Calculated properties

We ran DFT (r2SCAN) on CdMgTe$_2$ (P4/mmm) and found that its DOS within ~0.2 eV of E$_F$ is 0.275 states/eV per atom, its average Fermi velocity is 3.628 10⁵ m/s, its G$_{VRH}$ is 27.33 GPa, its E$_{VRH}$ is 69.77 GPa, its C$_{11}$ is 87.16 GPa and its C$_{12}$ is 34.78 GPa. When TcRb$_3$O$_4$ (I-42m) (uniaxial strain ε = -2% along [100]) is calculated with hybrid DFT (HSE06), the computed minimum direct band gap is 2.594 eV, the elastic strain energy is 1.258 meV/atom and the uniaxial stress (tension positive) is -0.888 GPa. We ran rMS-RPBEl on MgCu2-type Ni$_2$Pu and found that its spin polarization near E$_F$ is 81.90 % and its largest local spin magnetic moment μ$_{spin}$ is 4.931 μB. When CsHBr2 (I4/mcm) is calculated with SG4 (remark: without LO-TO splitting), the highest-frequency Γ mode without LO–TO splitting is 1011 1/cm. When SrLi$_2$AsP (I4mm) is calculated with hybrid DFT (HSE06), the computed minimum direct band gap is 1.206 eV. We ran DFT (LDA) on Co3Cd2 (P4/mmm) and found that its magnetic moment per atom is 0.80 μ_B/atom. We ran DFT (LDA) on Al$_4$Ni (I4/m) and found that its computed bandgap energy is 0.00 eV. We ran DFT (r2SCAN) on InNiCoSb (Pmma) (biaxial ε$_∥$ = +1.5%, (100) plane) and found that its DOS within ~0.2 eV of E$_F$ is 0.543 states/eV per atom, its spin polarization near E$_F$ is -23.76 % and its largest local spin magnetic moment μ$_{spin}$ is 1.234 μB. We ran PET-OMat-S (machine-learned potential) on HfIr2VO8 (C222) (remark: without LO-TO splitting) and found that its highest-frequency Γ mode without LO–TO splitting is 767 1/cm. We ran GFN1-xTB (tight binding) on GeSiC (Ima2) (at a pressure of 1.5 GPa) and found that its computed bandgap energy is 0.00 eV. We ran DFT (r2SCAN) on PdK$_2$Se$_2$ (Cmc2$_1$) (with the lattice vectors of K$_2$PdS$_2$) and found that its median photon energy of the optical transitions is 4.554 eV. When In$_3$Au$_2$Sb$_2$ (Fmm2) is calculated with DFT-PBEsol, the formation energy is 0.00 eV/atom. We ran r2SCAN+rVV10 on FeCs$_2$Se$_2$ (Ibam) (remark: doubtful: it includes the strain energy of another functional's geometry) and found that its formation energy is -1.07 eV/atom. We ran GW (G₀W₀@PBEsol) on C$_5$H$_{10}$N$_2$O$_5$ (C2/c) (at a pressure of 1 GPa) and found that its computed minimum direct band gap is 7.860 eV. When InNi$_2$Co$_2$U (Imm2) is calculated with DFT-PBEsol, the volume per atom is 13.6 A^3/atom. When RuMo$_3$CN (Imm2) (uniaxial strain ε = -1% along [100]) is calculated with DFT-PBEsol, the volume per atom is 11.7 A^3/atom. We ran DFT (r2SCAN) on HfPdCo (I4mm) and found that its formation energy is -0.43 eV/atom. When Ga5InN6 (Pmm2) is calculated with DSH, the computed bandgap energy is 2.48 eV. When Hg$_2$GeSiAs$_4$ (Fmm2) is calculated with DFT (r2SCAN), the theoretical density is 6.665 g/cm^3, the mean nearest-neighbour distance is 2.471 angstrom, the a is 8.066 angstrom, the length of lattice vector b is 8.068 angstrom, the cell length c is 12.28 angstrom and the mean bond length between the Ge site and its 4 nearest neighbours is 2.505 angstrom. When Sc$_2$CoO (R-3m) (-3% axial strain along [0001] at fixed cross-section) is calculated with hybrid DFT (HSE06), the computed bandgap energy is 0.00 eV. We ran DFT (r2SCAN) on Zn$_3$AuPdNi (I4/mmm) and found that its volume per atom is 13.7 A^3/atom. When NbMoCo10 (R-3) is calculated with DFT-PBEsol, the formation energy is 0.02 eV/atom. When PtNO2F6 (Cmmm) (at 8 GPa) is calculated with rev-vdW-DF2, the DOS within ~0.2 eV of E$_F$ is 0.643 states/eV per atom, the spin polarization near E$_F$ is -56.11 % and the largest local spin magnetic moment μ$_{spin}$ is 0.421 μB. We ran hybrid DFT (HSE06) on FeLa$_2$MgO$_6$ (R-3) (remark: doubtful) and found that its computed bandgap energy is 3.07 eV. We ran rVV10 on TiSn$_2$SSe$_5$ (P3m1) and found that its volume per atom is 25.2 A^3/atom. When CoRu$_4$V$_5$ (P4/mmm) is calculated with BEEF-vdW, the magnetic moment per atom is 0.32 μ_B/atom. We ran DSH on CaSb2O4 (I4/mmm) and found that its computed minimum direct band gap is 2.632 eV. When In$_2$AgAu$_2$Ni (R3m) is calculated with DFT (r2SCAN), the formation energy is 0.00 eV/atom. When Ba$_5$Sb$_2$OS (P4/mmm) is calculated with hybrid DFT (HSE06), the computed minimum direct band gap is 1.167 eV. We ran DFT (LDA) on Fe4PtPdNi2 (Cmmm) (at 2.5 GPa) and found that its DOS within ~0.2 eV of E$_F$ is 0.687 states/eV per atom, its spin polarization near E$_F$ is -23.56 %, its largest local spin magnetic moment μ$_{spin}$ is 2.587 μB and its orbital contribution to the magnetic moment of the most magnetic element is 0.058 μB. When Mo$_2$TiSi$_3$Ge$_3$ (C2) (uniaxial strain ε = +2.4% along [010]) is calculated with DFT (r2SCAN), the DOS within ~0.2 eV of E$_F$ is 0.334 states/eV per atom, the elastic strain energy is 7.228 meV/atom and the uniaxial stress (tension positive) is 6.480 GPa. We ran r2SCANh on X2 phase yttrium orthosilicate (biaxial ε$_∥$ = +1%, (001) plane) and found that its computed bandgap energy is 6.20 eV. As measured, unstrained Y2SiO5 (C2/c) has an optical gap of 6.69 eV (8 K).